Calculations on rhombohedral Ba₂CuZn (space group R3m) with hybrid DFT (HSE06) yield a DOS near EF (about ±0.2 eV) of 0.761 states/eV per atom and a mean magnitude of the group velocity on the Fermi surface of 4.233 10⁵ m/s.
With PET-OMat-S (machine-learned potential), we obtain for orthorhombic BaSnSSe (space group Pmm2) (remark: without LO-TO splitting) a highest phonon wavenumber at q = 0 (without LO–TO splitting) of 200 cm⁻¹.
With hybrid DFT (HSE06), we obtain for α-strontium metasilicate (space group C2/c) (+3.6% biaxial strain in the (001) plane, other dimensions held) a computed direct band gap of 6.168 eV.
Calculations on chalcopyrite magnesium silicon diphosphide (space group I4̄2d) (-2% uniaxial strain along [110]) with DFT (PBEsol) yield a lowest ω_opt(Γ) (< 0 if imaginary) of 110.6 cm⁻¹.
With SG4, we obtain for tetragonal CaPdAl₆ (space group P4/mmm) a lowest ω_opt(Γ) (< 0 if imaginary) of 106.4 cm⁻¹.
With DFT (r2SCAN), we obtain for trigonal GeSi₂ (space group P3̄m1) (at 1 GPa) a ΔV/V0 of -1.090 %.
Calculations on trigonal RhPt₂Sn₂ (space group P3̄m1) with DFT (r2SCAN) yield a DOS near EF (about ±0.2 eV) of 0.525 states/eV per atom.
Calculations on trigonal Ga₂AlPSb₂ (space group P3m1) (+1.5% uniaxial strain along [1-100]) with r²SCAN+SOC yield a DOS near EF (about ±0.2 eV) of 0.026 states/eV per atom.
Calculations on orthorhombic SrAuZn₃ (space group Fmm2) with hybrid DFT (HSE06) yield a DOS near EF (about ±0.4 eV) of 0.436 states/eV per atom.
With hybrid DFT (HSE06), we obtain for MgCdSSe (space group P3m1) (at 4 GPa) a computed direct band gap of 2.579 eV.
Calculations on hexagonal titanium monoarsenide (space group P6̄m2) (-3% biaxial strain in the (0001) plane, other dimensions held) with MACE-MPA-0 (machine-learned potential) (remark: without LO-TO splitting) yield a highest phonon wavenumber at q = 0 (without LO–TO splitting) of 272 cm⁻¹.
Calculations on tetragonal Co₂RuSi₂ (space group I4/mmm) (+2% biaxial strain in the (001) plane) with PET-OMat-S (machine-learned potential) yield an energy difference ΔE with respect to the unstrained lattice of 6.744 meV per atom and an average of the two in-plane principal stresses (tension taken as positive) of 4.301 GPa.
Calculations on Zr2SiGeO8 (space group I-4m2) (+1% biaxial strain in the (110) plane) with hybrid DFT (HSE06) yield a computed direct band gap of 6.650 eV.
Calculations on wurtzite cadmium(II) sulfide (+2% uniaxial strain along [0001]) with Stillinger-Weber (force field) yield an atomic volume of 25.1 Å³/atom. Measurements on unstrained CdS (P63mc) find a volume of 25.12 Å³/atom (diffraction).
With rVV10, we obtain for monoclinic TaCdI₄ (space group C2/m) (remark: doubtful: two programs disagree under rVV10) an atomic volume of 35.5 Å³/atom.
Calculations on tetragonal Na₂RaSnSe₄ (space group I4̄2m) with PET-MAD-S 1.6 (machine-learned potential) yield a ΔEf of -1.28 eV/atom.